According to PBEsol, NbSi3C2Ge2 (Amm2, #38) (at 10 GPa) has an a of 3.586 Å, a length of lattice vector b of 5.959 Å, a c-axis length of 10.90 Å, a ρ of 4.941 g/cm3 and a mean nearest-neighbour distance of 1.993 Å.
According to PBE+D3(BJ), nickel(II) bromide (R-3m, #166) (+1.6% biaxial strain in the (0001) plane) has a lowest optical-branch frequency at the BZ center (negative for an imaginary mode) of 102.2 cm^-1.
At the SevenNet-l3i5 (machine-learned potential) level, ZrSiC2 (P63mc) shows a formation energy from the elements of 0.08 eV/atom.
According to GW (G0W0@PBE), zinc-blende SiGe (+3.6% shear strain between [110] and [001]) has a calculated minimum direct energy gap of 2.208 eV.
At the LDA level, Fe3Ge (Fm-3m, #225) shows a mean atomic volume of 10.9 Å³ per atom. Measurements on Fe3Ge (P63/mmc) find a volume of 12.21 Å³/atom (diffraction).
According to PBEsol, Pb2SnTiO6 (P4/mmm, #123) (remark: doubtful: the differences between the cells may be largely numerical noise or rounding) has a hole effective mass (harmonic mean over directions) of 1.443 m_0.
At the LDA level, ReMn5Pt2 (P4/mmm, #123) (+3% biaxial strain in the (001) plane, other dimensions held) shows a net magnetization of 0.50 Bohr magnetons per atom.
At the LDA level, wurtzite AlN (P63mc) shows a lowest optical-branch frequency at the BZ center (negative for an imaginary mode) of 238.9 cm^-1 and an average ε_∞ of 4.476. In experiments on it, the electronic permittivity is 4.6.
At the PET-MAD-S 1.6 (machine-learned potential) level, TiMoRu6 (P-6m2) (+1.6% biaxial strain in the (11-20) plane, other dimensions held) shows a strain energy of 11.43 meV/atom and a direction-averaged in-plane stress σ_ip (positive for tension) of 7.936 GPa.
At the r2SCAN+rVV10 level, InGaAl2AsSb3 (Pm, #6) (+1% uniaxial strain along [010]) shows a calculated minimum direct energy gap of 0.414 eV.
According to PBEsol, KTiPCl (R3m) (-3% uniaxial strain along [0001]) has a mean transverse normal strain of 0.978 %.
According to LDA, palladium bromide (C2/c, #15) (+2.4% shear strain between [001] and [010]) (remark: doubtful: the gap is so narrow that the bands may be inverted) has an average electron effective mass of 0.58 m_0.
According to GFN1-xTB (tight binding), SnSi4C5 (R3m, #160) (+3% biaxial strain in the (0001) plane) has a hole effective mass (harmonic mean over directions) of 1.965 m_0, a strain energy of 30.25 meV/atom and a direction-averaged in-plane stress σ_ip (positive for tension) of 13.14 GPa.
According to PBEsol, Ba4Ti3O10 (Cmce, #64) has an average electron effective mass of 0.65 m_0.
At the HSE06 level, NiBi2SnO6 (Cm) (remark: not the ground state) shows a largest on-site spin moment of 1.706 μB.
At the PBE level, BaPbAl4Te8 (P422, #89) (+3% biaxial strain in the (001) plane) shows a mean atomic volume of 36.2 Å³ per atom.
According to PBEsol, Ta3FeS6 (P6322) (-1.5% uniaxial strain along [0001]) has a mean transverse normal strain of 0.278 %.
According to PBE+D3(BJ), 1T-PtSe2 (P-3m1) (-2% biaxial strain in the (0001) plane) has an a of 3.696 Å, a c-axis length of 4.961 Å, a ρ of 9.987 g/cm3, a mean nearest-neighbour distance of 2.511 Å, a shortest bond length from Pt to its first coordination sphere of 2.511 Å and a longest center-to-vertex distance in the Pt coordination polyhedron of 2.511 Å. As measured, unstrained PtSe2 (P-3m1) has a density of 9.53 g/cm³. As measured, unstrained PtSe2 (trigonal, C6, P-3m1) has a = 3.724, c = 5.062 Å.
According to PW91, SrCd3F8 (Pm-3m, #221) (at 8 GPa) has a mean atomic volume of 13.4 Å³ per atom.
At the r2SCAN level, PbSi4Ge5 (I-4m2, #119) shows an a of 4.010 Å, a c-axis length of 28.69 Å, a ρ of 4.914 g/cm3, a mean nearest-neighbour distance of 2.442 Å, a shortest bond length from Si to its first coordination sphere of 2.410 Å and a longest center-to-vertex distance in the Si coordination polyhedron of 2.429 Å.
According to PBEsol, In3Ga2P3As2 (R3m, #160) (at 3 GPa) has a mean atomic volume of 23.3 Å³ per atom.
According to r2SCAN+rVV10, MoZrSe4 (P-6m2) (remark: doubtful: it includes the strain energy of another functional's geometry) has a formation energy from the elements of -0.99 eV/atom.
At the PBEsol level, Ca2ZrSnO6 (P4/mmm) shows a calculated minimum direct energy gap of 2.843 eV.
At the SevenNet-l3i5 (machine-learned potential) level, manganese disilicide (I4/mcm, #140) shows a VRH shear modulus G of 66.82 GPa, an isotropic Young's modulus in the Voigt–Reuss–Hill (VRH) scheme of 175.9 GPa, a C11 of 243.6 GPa, a C12 of 133.6 GPa, a C13 of 110.2 GPa and a C33 of 244.4 GPa.